| compound | space group | system | lab value | functional | remark | volume [Å³/atom] |
|---|---|---|---|---|---|---|
| Ca2AuP | Fm-3m | - | - | vdW-DF3-opt2 | - | 22 |
| PbCd4S3Se2 | #12 | - | - | r2SCAN | - | 23 |
| B2 YAl | - | - | - | vdW-DF2 | - | 25 |
| B2 MnPd | - | - | volume = 15.63 Å³/atom (diffraction) | MACE-MPA-0 (machine-learned potential) | not the ground state | 15 |
| frankdicksonite (barium fluoride) | - | - | volume = 19.86 Å³/atom (diffraction) | PBEsol | - | 19 |
| MgLu2GeO6 | R3 | +1.2% biaxial strain in the (0001) plane | - | PBEsol | - | 11 |
| Heusler MnPd2In | - | - | - | PET-OMat-S (machine-learned potential) | - | 16 |
| Pd2AsTe | #187 | - | - | AM05 | - | 19 |